- TaMo (Cmmm): optB88-vdW volume 16.9 Å^3/atom
- cassiterite (SnO2): DFT-PBE volume 13.0 Å^3/atom; vs measured: volume 11.91 Å³/atom (diffraction)
- Ni2CuAl3 (Pm): EAM (force field) (remark: doubtful: it relaxed to a cell whose proportions differ from the given one's by over 8%) volume 14.1 Å^3/atom
- PdNi3Si4 (Pm), biaxially strained by +0.75% in the (100) plane: GFN1-xTB (tight binding) (remark: doubtful: it relaxed to a cell whose proportions differ from the given one's by over 8%) volume 14.5 Å^3/atom
- MoB2 (P63/mmc), at 8 gigapascals: DFT-PBEsol volume 8.8 Å^3/atom; vs measured: MoB2 (P6/mmm) at ambient pressure: volume 8.14 Å³/atom (diffraction)
- NaBiTi2O6 (C2/m), biaxially strained by +1% in the (100) plane: CHGNet 0.3.0 (machine-learned potential) volume 16.1 Å^3/atom
- Ru2Pt (P63/mmc): DFT-PBEsol volume 13.9 Å^3/atom
- Mg4CaO5 (Immm): SevenNet-l3i5+D3(BJ) (machine-learned potential) volume 10.3 Å^3/atom
- CdZn2O3 (Imm2): DFT-PBE volume 13.8 Å^3/atom
- V2STe2 (P3m1): DFT-PBE volume 22.4 Å^3/atom
- Ca2PtZn (Amm2), +1.6% uniaxial strain along [010]: PET-MAD-S 1.6 (machine-learned potential) volume 24.5 Å^3/atom
- berlinite AlPO4, at 15 gigapascals: MACE-MPA-0+D3(BJ) (machine-learned potential) volume 10.0 Å^3/atom; vs measured: AlPO4 (P3121) at ambient pressure: volume 12.89 Å³/atom (diffraction)
- ordered Ga0.5Al0.5P0.5Sb0.5 (P3m1): r²SCAN+rVV10 volume 24.5 Å^3/atom
- ordered BeSe0.5S0.5 (P-4m2): SCAN volume 15.7 Å^3/atom
- TaSbS5 (I4mm): DFT-PBE volume 34.6 Å^3/atom
- Sc2Zn3Sb4 (P-43m), at 1 GPa: SevenNet-l3i5 (machine-learned potential) volume 29.0 Å^3/atom
- NiO (P63/mmc): DFT-PBE volume 9.3 Å^3/atom; vs measured: NiO (Fm-3m): volume 9.11 Å³/atom (diffraction)
- Ir6Pt (R-3m), under uniaxial strain of +1% in the [0001] direction: PET-OMat-S (machine-learned potential) volume 14.7 Å^3/atom
- AlBN2 (P-4m2), -2% biaxial strain in the (100) plane: PBEsol+D3 volume 7.8 Å^3/atom
- InBPSb (R3m): PET-OMat-S (machine-learned potential) volume 22.3 Å^3/atom
- ordered W0.5Mo0.5S1.5Te0.5 (P3m1), biaxially strained by -3% in the (0001) plane: PET-OMat-S+D3(BJ) (machine-learned potential) volume 18.1 Å^3/atom
- Sr2ZrSnO6 (P4/mmm): rigid-ion Morse (force field) volume 14.0 Å^3/atom
- TmFe5Al7 (Imm2): DFT-PBE volume 14.3 Å^3/atom
- ordered PbSe0.25Te0.75 (P4/mmm): MACE-MPA-0 (machine-learned potential) volume 34.2 Å^3/atom
- GeBi2S2Te2 (Imm2): PET-OMAD-S (machine-learned potential) volume 28.9 Å^3/atom
- ThGeSe (I4/mmm), -1.2% uniaxial strain along [100]: DFT-PBEsol volume 23.2 Å^3/atom
- H4ScNF4 (I4/mcm): CHGNet 0.3.0+D3(BJ) (machine-learned potential) volume 10.1 Å^3/atom; vs measured: H4ScNF4 (Pnma): volume 10.73 Å³/atom (93 K, diffraction)
- Hf4S7Se (P3m1), -0.75% biaxial strain in the (0001) plane: PBE+D3(BJ) volume 21.8 Å^3/atom
- Ga3PAsSb (Imm2), under uniaxial strain of +2.4% in the [001] direction: DFT-PBEsol volume 23.8 Å^3/atom
- wurtzite CdSe (P63mc): AM05 volume 28.6 Å^3/atom; vs measured: volume 28.05 Å³/atom (diffraction)
- Pd (Fm-3m): DFT-PBE volume 15.3 Å^3/atom; vs measured: volume 14.71 Å³/atom (diffraction)
- NaBBr4 (Cmcm): DFT (LDA) volume 26.5 Å^3/atom